DFT results

LDA gives LiOH (P4/nmm, no. 129) (+1.5% uniaxial strain along [100]) a relative permittivity εr (electronic contribution, averaged over directions) of 2.425 and an orientationally averaged refractive index in the long-wavelength limit of 1.557. In the lab, unstrained LiOH (P4/nmm) shows a refractive index of 1.46 (at 589 nm).

LDA gives 4H-SiC (at 15 GPa) a relative permittivity εr (electronic contribution, averaged over directions) of 6.990. When SiC (4-layer polytype, P63mc) at ambient pressure is measured, the electronic permittivity is 6.78 (along c, fit to measured refractive indices).

PBE predicts that TaSbO5 (Pm) (+2.4% uniaxial strain along [010]) (remark: doubtful) has a relative permittivity εr (electronic contribution, averaged over directions) of 5.000 and an orientationally averaged refractive index in the long-wavelength limit of 2.236.

LDA predicts that tetragonal SrTiO3 (I4/mcm) has a relative permittivity εr (electronic contribution, averaged over directions) of 6.387 and an orientationally averaged refractive index in the long-wavelength limit of 2.527. When SrTiO3 (Pm-3m) is measured, the electronic permittivity is 6.1 (from refractive index squared). When SrTiO3 (cubic perovskite, Pm-3m) is measured, the refractive index is 2.38 (at 633 nm, 298 K).

PBE gives ilmenite-type SnMgO₃ a relative permittivity εr (electronic contribution, averaged over directions) of 3.884, an orientationally averaged refractive index in the long-wavelength limit of 1.971 and a ne − no of -0.097.

LDA gives GaBN₂ (P3m1, no. 156) a relative permittivity εr (electronic contribution, averaged over directions) of 5.408, an orientationally averaged refractive index in the long-wavelength limit of 2.325 and a ne − no of 0.091.

LDA predicts that HfZrO4 (P-4m2) has a relative permittivity εr (electronic contribution, averaged over directions) of 5.311, an orientationally averaged refractive index in the long-wavelength limit of 2.304 and a ne − no of -0.112.

PBEsol predicts that MgZn3O4 (P3m1) (+2% biaxial strain in the (0001) plane, other dimensions held) (remark: doubtful) has a relative permittivity εr (electronic contribution, averaged over directions) of 4.610.

PBE gives cubic SnRb₂Br₆ (on the lattice of Rb2SnCl6) (remark: doubtful) a relative permittivity εr (electronic contribution, averaged over directions) of 3.897 and an orientationally averaged refractive index in the long-wavelength limit of 1.974.

LDA gives Ga2AlAs3 (P3m1) (remark: doubtful) a relative permittivity εr (electronic contribution, averaged over directions) of 12.72.

PBEsol predicts that Mg₃PSb (P3m1, no. 156) (at 6 GPa) (remark: doubtful) has a relative permittivity εr (electronic contribution, averaged over directions) of 11.80 and an orientationally averaged refractive index in the long-wavelength limit of 3.435.

PBE+D3(BJ) gives rutile MgF2 (P42/mnm) (-3.6% biaxial strain in the (001) plane) a relative permittivity εr (electronic contribution, averaged over directions) of 2.028, an orientationally averaged refractive index in the long-wavelength limit of 1.424 and a ne − no of 0.021. When unstrained MgF2 (P42/mnm) is measured, the refractive index is 1.378 (at 1000 nm, Kodak Irtran 1) and the size of the birefringence is 0.012 (single crystal, green light, optically positive). When unstrained MgF2 (rutile, P42/mnm) is measured, the electronic permittivity is 1.9.

PBE predicts that ZrSi2C3 (P63mc) (remark: doubtful) has a relative permittivity εr (electronic contribution, averaged over directions) of 12.96 and an orientationally averaged refractive index in the long-wavelength limit of 3.600.

PBEsol predicts that CaF2 (Fm-3m) (+2% biaxial strain in the (001) plane) has a relative permittivity εr (electronic contribution, averaged over directions) of 2.264, an orientationally averaged refractive index in the long-wavelength limit of 1.505 and a ne − no of -0.010. In experiments on CaF2 (Fm-3m), the size of the birefringence is 0.0025 (evaporated film, from columnar microstructure, optic axis normal to film). In experiments on unstrained CaF2 (Fm-3m), the electronic permittivity is 2.02 (295 K, infrared reflectivity). In experiments on unstrained CaF2 (fluorite, Fm-3m), the refractive index is 1.434 (visible light).

PBE+D3(BJ) gives Mo₂S₃Se (P3m1, no. 156) (+1% uniaxial strain along [11-20], other dimensions held) (remark: doubtful) a relative permittivity εr (electronic contribution, averaged over directions) of 13.29 and an orientationally averaged refractive index in the long-wavelength limit of 3.646.

LDA gives rock-salt PbTe (Fm-3m) (remark: doubtful) a relative permittivity εr (electronic contribution, averaged over directions) of 33.44 and an orientationally averaged refractive index in the long-wavelength limit of 5.782. In experiments on it, the electronic permittivity is 32.8 (low temperature) and the refractive index is 5.7 (infrared).

PBE+D4+U gives MgSiO3 (Ibam) a relative permittivity εr (electronic contribution, averaged over directions) of 2.362 and an orientationally averaged refractive index in the long-wavelength limit of 1.537. In the lab, MgSiO3 (Pbca) shows an electronic permittivity of 2.66 (along c, 60 K, polarised infrared reflectance). In the lab, MgSiO3 (clinoenstatite) shows a refractive index of 1.654 (at 589 nm, single listed index).

PBE+D3(BJ) predicts that CsCl-type CsBr (Pm-3m) has a relative permittivity εr (electronic contribution, averaged over directions) of 3.040, an orientationally averaged refractive index in the long-wavelength limit of 1.743 and a ne − no of 0.000. In experiments on it, the electronic permittivity is 2.78 and the refractive index is 1.7 (rounded value).

PBE gives AlScN₂ (P4/mmm, no. 123) (-2% biaxial strain in the (110) plane) (remark: doubtful) a relative permittivity εr (electronic contribution, averaged over directions) of 9.277.

LDA predicts that Ba₂CsPCl₂ (P6̄m2, no. 187) (remark: doubtful) has a relative permittivity εr (electronic contribution, averaged over directions) of 5.041 and an orientationally averaged refractive index in the long-wavelength limit of 2.245.

PBE predicts that GaYO₃ (P3m1, no. 156) (remark: doubtful) has a relative permittivity εr (electronic contribution, averaged over directions) of 4.778 and an orientationally averaged refractive index in the long-wavelength limit of 2.186.

r2SCAN predicts that In₄P₃As (Amm2, no. 38) (remark: doubtful) has a relative permittivity εr (electronic contribution, averaged over directions) of 10.42 and an orientationally averaged refractive index in the long-wavelength limit of 3.229.

LDA predicts that B1 AgCl (+1.6% uniaxial strain along [001], other dimensions held) has a relative permittivity εr (electronic contribution, averaged over directions) of 5.337, an orientationally averaged refractive index in the long-wavelength limit of 2.310 and a ne − no of -0.028. In the lab, unstrained AgCl (Fm-3m) shows an electronic permittivity of 4 (table mostly at 300 K) and a refractive index of 2 (rounded).

PBEsol predicts that zinc-blende ZnS (F4̄3m, no. 216) (at 6 GPa) has a relative permittivity εr (electronic contribution, averaged over directions) of 6.057, an orientationally averaged refractive index in the long-wavelength limit of 2.461 and a ne − no of 0.000. Experimentally, ZnS (cubic, F-43m) at ambient pressure has an electronic permittivity of 5.13 and a refractive index of 2.3 (at 1060 nm, 298 K). Experimentally, ZnS (wurtzite, P63mc) at ambient pressure has a size of the birefringence of 0.004 (single crystal, at 1400 nm).